Simulation summary

With DFT-r2SCAN, we obtain for EuSi2 [I41/amd, tetragonal] a mean atomic volume of 20.7 Å3/atom. As measured, EuSi2 (P6/mmm) has a volume of 21.24 Å³/atom (diffraction).
Calculations on LaPd3Pt2 [Cmmm, orthorhombic] with DFT-r2SCAN yield a mean atomic volume of 18.5 Å3/atom.
With DFT-r2SCAN, we obtain for Mn2RhZn [I4/mmm] a calculated density of 8.18 g cm⁻³, an atomisation energy per atom of 3.67 eV per atom and a DOS(EF) of 0.316 per eV per atom.
Calculations on AgRhP2S6 [P-31c, trigonal] with r2SCAN+rVV10 yield a net magnetic moment μ of 0.00 μB/atom.
With DFT-HSE06, we obtain for AgTlPo [Pnma, orthorhombic] a computed band-gap energy of 0.48 eV.
Calculations on MnSiF6 [R-3, rhombohedral] with DFT-HSE06 yield a mean atomic volume of 12.9 Å3/atom.
Calculations on Rb2HfS3 [C2/m, monoclinic] with DFT-HSE06 yield a computed Eg (direct) of 3.01 eV.
Calculations on NiMnF6 [R-3, rhombohedral] with DFT-HSE06 yield a maximum local magnetic moment of 2.56 μ_B, a magnetisation μ0M of 0.60 T and an E(lowest non-FM order) − E(FM) of 11 meV per magnetic atom. As measured, it has a saturation moment per atom of 0.569 μB (LiSbF6 type, 4.2 K, magnetization vs 1/H).
Calculations on LiYZrO4 [P2/c] with the RPA on formation and cohesion (on PBEsol's orbitals) yield a RPA atomization energy per atom of 6.40 eV per atom.
Calculations on La4Ni3Zn5 [Pm, monoclinic] with DFT-PBE yield a modulus of elasticity in shear of 16.2 GPa and a tensile modulus of 45 GPa.
With r2SCAN+U, with faces that PET-OMat relaxed and DFT didn't, we obtain for LaFeO4 [I41/amd, tetragonal] an E_form (5 nm NP, MLFF-only slab relaxation) of -2.133 eV per atom.
With a test of r2SCAN+U's magnetic order (no splitting calculated), we obtain for CoO [P63/mmc, hexagonal] a HSE06-calculated average altermagnetic (AM) splitting of opposite-spin bands of 0.000 eV.
Calculations on CsTh2Se6 [Immm, orthorhombic] with r2SCAN+rVV10 yield a mean atomic volume of 30.6 Å3/atom.
Calculations on Ca7N [C2/m] with r2SCAN+rVV10 yield a net magnetic moment μ of 0.05 μB/atom.
Calculations on Si4Sb [R-3m, rhombohedral] with r2SCAN+rVV10 yield an E_f of 0.06 eV per atom.
With DFT-PBE, we obtain for Hf3ZrNi2 [Fmm2] a net magnetic moment μ of 0.00 μB/atom.